- tetragonal CdSiP$_2$ (I$\bar{4}$2d): DFT-HSE06 computed least direct gap 1.98 eV, computed band gap with spin-orbit coupling 1.98 eV; vs measured: smallest direct gap 2.65 eV (298 K), band gap 2.2 eV (chalcopyrite, 0 K)
- orthorhombic HfGeSe$_3$ (Pnma): DFT-HSE06 computed least direct gap 1.33 eV, computed band gap with spin-orbit coupling 1.27 eV
- rock-salt SrTe: DFT-HSE06 computed least direct gap 3.26 eV, computed band gap with spin-orbit coupling 2.14 eV; vs measured: smallest direct gap 3.6 eV (optical spectroscopy)
- monoclinic Te$_2$O$_5$ (P2$_1$): DFT-HSE06 computed least direct gap 3.37 eV
- rhombohedral WBSe$_3$ (R3m): DFT-HSE06 computed least direct gap 2.13 eV, computed band gap with spin-orbit coupling 1.56 eV
- ScAl3N4 (Cmmm): DFT-HSE06 computed least direct gap 2.96 eV
- orthorhombic KInSe (Cmcm): DFT-HSE06 computed least direct gap 0.64 eV, computed band gap with spin-orbit coupling 0.58 eV
- rhombohedral Th$_2$HfTe$_6$ (R$\bar{3}$): DFT-HSE06 computed least direct gap 1.76 eV, computed band gap with spin-orbit coupling 1.16 eV
- AgAsO2F2 (Cmmm): DFT-HSE06 computed least direct gap 3.14 eV
- rhombohedral Ca$_3$Cd$_2$As$_2$Se$_2$ (R$\bar{3}$m): DFT-HSE06 computed least direct gap 1.89 eV
- CuGaO2 (Pna21), no spin: DFT-HSE06 computed least direct gap 1.19 eV, density 5.72 g/cm³; vs measured: CuGaO2 (R-3m): density 6.034 g/cm³ (X-ray); CuGaO2 (Pna21): band gap 1.47 eV (powder, diffuse reflectance absorption edge)
- trigonal Na$_2$PdC$_2$ (P$\bar{3}$m1): DFT-HSE06 computed least direct gap 1.72 eV, computed band gap with spin-orbit coupling 1.45 eV; vs measured: smallest direct gap 2.09 eV (powder, diffuse reflectance)
- monoclinic Na$_3$GeTeSe$_2$ (P2$_1$/c): DFT-HSE06 computed least direct gap 2.65 eV, computed band gap with spin-orbit coupling 2.48 eV
- cubic Rb$_2$LiInF$_6$ (Fm$\bar{3}$m): DFT-r2SCAN computed least direct gap 6.51 eV
- tetragonal LuAgTe$_2$ (P$\bar{4}$2$_1$m): DFT-HSE06 computed least direct gap 1.45 eV, computed band gap with spin-orbit coupling 1.32 eV
- TlAlO2 (Pna21): DFT-HSE06 computed least direct gap 3.65 eV, computed band gap with spin-orbit coupling 3.42 eV
- Zn4PS2Br (Pc): DFT-HSE06 computed least direct gap 3.06 eV, computed band gap with spin-orbit coupling 3.04 eV
- Li11Nb3WO15(O2) (Cm): DFT-HSE06 computed least direct gap 4.81 eV, computed band gap with spin-orbit coupling 4.70 eV, density 4.38 g/cm³, energy above competing phases 62 meV/atom
- monoclinic Ba$_2$WO$_3$F$_4$ (Cc): DFT-HSE06 computed least direct gap 5.34 eV
- monoclinic InAlCl$_4$ (P2$_1$/c): DFT-HSE06 computed least direct gap 5.00 eV, computed band gap with spin-orbit coupling 4.94 eV
- Pb3TiO5 (P21): DFT-HSE06 computed least direct gap 3.82 eV, computed band gap with spin-orbit coupling 3.44 eV, density 7.33 g/cm³, energy above competing phases 19 meV/atom
- orthorhombic Ca$_4$GeSi (Pmc2$_1$): DFT-HSE06 computed least direct gap 0.69 eV, computed band gap with spin-orbit coupling 0.69 eV
- Ca3LaAs3 (R3c): DFT-HSE06 computed least direct gap 1.60 eV, computed band gap with spin-orbit coupling 0.96 eV
- Rb16B8O21 (P1): DFT-HSE06 computed least direct gap 4.79 eV, computed band gap with spin-orbit coupling 4.79 eV, density 3.72 g/cm³, energy above competing phases 25 meV/atom